Computed values

Within DFT (PBE), ZrSi2O6 (C222) (+2% uniaxial strain along [100]) (remark: doubtful) is found to have a harmonic mean of the directional hole effective masses of 2.442 m_0.
Within DFT (PBE), δ-tungsten carbide is found to have a cell volume per atom of 10.6 Å³ per atom. Experimentally, it has a volume of 10.32 Å³/atom (diffraction).
orthorhombic GeSi$_{3}$ (Pmn2$_{1}$) was studied in Tersoff (force field) (remark: without LO-TO splitting), where its highest optical phonon frequency at Γ equals 524 cm⁻¹. Experimentally, Si0.75Ge0.25 (diamond-type random alloy, Fd-3m) has a highest zone-centre phonon of 502 cm⁻¹ (film, 300 K, Raman scattering).
Within DFT (PBEsol), GaNbS4 (R-3m) is found to have a D(E) averaged from about 0.2 eV below to about 0.2 eV above E$_{F}$ of 0.406 states/eV per atom.
Within HSE06 hybrid DFT, ScGaAl2N4 (Pm) (+1.6% biaxial strain in the (001) plane) is found to have a calculated E$_{gap}$ of 4.16 eV.
AlB3As4 (Imm2) was studied in GFN1-xTB (tight binding) (remark: doubtful: it relaxed to a cell whose proportions differ from the given one's by over 8%), where its D(E) averaged from about 0.2 eV below to about 0.2 eV above E$_{F}$ equals 0.192 states/eV per atom.
GeSc2SeTe3 (Imm2) (-3% uniaxial strain along [010]) was studied in DFT-LDA, where its cell parameter a equals 5.655 Å, its lattice parameter b equals 5.563 Å, its lattice parameter c equals 11.17 Å, its crystallographic density D$_{x}$ equals 5.898 g/cm3, its mean nearest-neighbour distance equals 2.693 Å and its shortest Ge–X distance (X in the first shell) equals 2.534 Å.
hexagonal Ge$_{3}$Hf$_{3}$N$_{8}$ (P$\bar{6}$) (+2% equibiaxial strain in (0001)) was studied in WC, where its calculated smallest valence-to-conduction band gap at the same k-point equals 1.421 eV.